{"formula": "FeCoPdAu", "sg": "Pmmm", "xc": "revTPSS", "average DOS within approximately ±0.2 eV of the Fermi level [states/eV per atom]": 0.761, "average Fermi velocity [10⁵ m/s]": 3.359, "spin polarization ratio near the Fermi energy [%]": -61.48, "maximum local spin moment [μ_B]": 3.068}
{"formula": "rutile TiO₂", "expt.": "volume 10.41 Å³/atom (diffraction)", "xc": "PBEsol", "atomic volume [Å³/atom]": 10}
{"formula": "MgGeO₂", "sg": "P4/nmm", "xc": "LDA", "atomic volume [Å³/atom]": 13}
{"formula": "GeSnO3", "sg": "Amm2", "xc": "PBE", "remark": "without LO-TO splitting", "highest optical phonon frequency at Γ [cm-1]": 658}
{"formula": "B2 AlRu", "sg": "Pm-3m", "xc": "PW91", "remark": "without LO-TO splitting", "highest optical phonon frequency at Γ [cm-1]": 305}
{"formula": "ordered MoS₀.₅Se₁.₅", "case": "isolated sheet", "xc": "HSE06@PBE", "remark": "doubtful", "electron affinity (EA) [eV]": 3.3}
{"formula": "HfC", "sg": "P6₃mc", "xc": "PET-OMat-S (machine-learned potential)", "lowest zone-center optical phonon frequency (negative if imaginary) [cm-1]": 81.94}
{"formula": "NiIrAs", "sg": "P4/nmm", "xc": "PET-OMat-S (machine-learned potential)", "isotropic shear modulus μ (Hill approximation) [GPa]": 49.84, "Young's modulus (Voigt–Reuss–Hill average) [GPa]": 138.4, "C11 [GPa]": 252.5, "C12 [GPa]": 178.4, "C13 [GPa]": 169.4, "C33 [GPa]": 328.3}
{"formula": "Pt2Pd2GeSi3", "sg": "Pm", "xc": "PBEsol", "average DOS within approximately ±0.2 eV of the Fermi level [states/eV per atom]": 0.245}
{"formula": "ordered Mg₀.₅Cd₀.₅S", "sg": "P3m1", "xc": "PBE", "lattice parameter along the a axis [Å]": 4.123, "unit-cell edge length c [Å]": 6.674, "density [g/cm^3]": 3.395, "average nearest-neighbour interatomic distance [Å]": 2.494, "shortest center-to-vertex distance in the Cd coordination polyhedron [Å]": 2.549, "d_max from Cd to its first coordination shell [Å]": 2.569}
{"formula": "MoSSe", "case": "isolated sheet, -1.5% equibiaxial in-plane strain", "xc": "r2SCAN", "E(ε) − E(0) [meV per atom]": 7.337, "mean in-plane 2D stress (positive = tensile) [N/m]": -2.518}
{"formula": "NaKGeF₆", "sg": "F-43m", "case": "ε_biax = -1.5% in the (001) plane", "xc": "GW (G₀W₀@PBE)", "calculated electronic band gap [eV]": 10.4}
{"formula": "zinc blende Si₀.₅Ge₀.₅", "case": "at 2 GPa", "expt.": "Si0.5Ge0.5 (diamond-type random alloy, Fd-3m): highest zone-centre phonon 490 cm⁻¹ (film, 300 K, Raman scattering)", "xc": "CHGNet 0.3.0+D3(BJ) (machine-learned potential)", "remark": "without LO-TO splitting", "highest optical phonon frequency at Γ [cm-1]": 304}
{"formula": "BO₂N", "sg": "Pmm2", "case": "fixed BC₂N cell", "xc": "PBE+D3", "average DOS within approximately ±0.2 eV of the Fermi level [states/eV per atom]": 0.220, "average Fermi velocity [10⁵ m/s]": 2.690}
{"formula": "GaB5N6", "sg": "P-62m", "case": "on the lattice of InB5N6", "xc": "LDA", "calculated minimum vertical band gap [eV]": 3.599}
{"formula": "PbMg", "sg": "Pmma", "case": "ε_biax = +3% in the (001) plane, all other strains zero", "xc": "r2SCAN", "remark": "doubtful", "average DOS within approximately ±0.2 eV of the Fermi level [states/eV per atom]": 0.397, "E(ε) − E(0) [meV per atom]": 13.54}
{"formula": "CuGaW2O8", "sg": "C2/c", "xc": "PBE0", "calculated electronic band gap [eV]": 2.5}
{"formula": "In₆Se₅S", "case": "isolated sheet, uniaxial ε = -2% along the shortest lattice translation", "xc": "r2SCAN+D3(BJ)", "remark": "doubtful", "directionally averaged hole effective mass (harmonic mean) [mₑ]": 3.164}
{"formula": "HfZrS2Se2", "case": "sheet", "xc": "PBE", "remark": "without LO-TO splitting", "highest optical phonon frequency at Γ [cm-1]": 301}
{"formula": "HfTi₂PbO₆", "sg": "R32", "xc": "PBE", "lattice parameter along the a axis [Å]": 5.630, "unit-cell edge length c [Å]": 13.22, "density [g/cm^3]": 7.928, "average nearest-neighbour interatomic distance [Å]": 2.035}
{"formula": "beta-SiC", "case": "ε_biax = -3% in the (001) plane", "xc": "EDIP (force field)", "E(ε) − E(0) [meV per atom]": 27.51, "average in-plane stress (tensile positive) [GPa]": -14.79}
{"formula": "In₃PAs₂", "sg": "P3m1", "xc": "GFN1-xTB (tight binding)", "bulk modulus B [GPa]": 57}
{"formula": "wurtzite GaAs", "sg": "P6₃mc", "case": "uniaxial strain ∥ [1-100]: -2.4%, transverse dimensions constant", "expt.": "unstrained GaAs (zincblende, F-43m): band gap 1.42 eV (300 K, spectroscopic ellipsometry)", "xc": "HSE06@PBE", "calculated electronic band gap [eV]": 1.2}
{"formula": "SnRh₂Li", "sg": "Fm-3m", "xc": "SevenNet-l3i5 (machine-learned potential)", "E_f [eV atom⁻¹]": -0.6}
{"formula": "Cd2HgS2Se", "sg": "Imm2", "xc": "PBEsol", "bulk modulus B [GPa]": 58}
{"formula": "MnAl2Te4", "sg": "Fmm2", "case": "-0.8% biaxial strain in the (001) plane", "xc": "PBEsol", "lattice parameter along the a axis [Å]": 8.246, "lattice constant b [Å]": 8.271, "unit-cell edge length c [Å]": 12.28, "density [g/cm^3]": 4.910, "average nearest-neighbour interatomic distance [Å]": 2.640, "shortest center-to-vertex distance in the Te coordination polyhedron [Å]": 2.635}
{"formula": "AlSb", "sg": "F-43m", "case": "ε_biax = +1.2% in the (111) plane", "expt.": "unstrained AlSb (F-43m): volume 28.86 Å³/atom (diffraction)", "xc": "PET-OMAD-S (machine-learned potential)", "atomic volume [Å³/atom]": 30}
{"formula": "W2Se3Te", "sg": "Imm2", "case": "Imm2 order with 29% unlike pairs", "xc": "optB88-vdW", "E_f [eV atom⁻¹]": -0.4}
{"formula": "CrFeGe", "sg": "P6₃/mmc", "xc": "PET-OMat-S (machine-learned potential)", "remark": "without LO-TO splitting", "highest optical phonon frequency at Γ [cm-1]": 282}
{"formula": "ordered Hf₀.₅Zr₀.₅O₂", "sg": "P-4m2", "case": "ε_biax = -0.75% in the (001) plane", "xc": "HSE06@PBE", "calculated minimum vertical band gap [eV]": 6.500}
{"formula": "Mo6AlSn", "sg": "Pm-3", "xc": "PBE", "E_f [eV atom⁻¹]": -0.1}
{"formula": "HgBaF₂Cl₂", "sg": "R-3m", "xc": "HSE06@PBE", "calculated minimum vertical band gap [eV]": 4.569}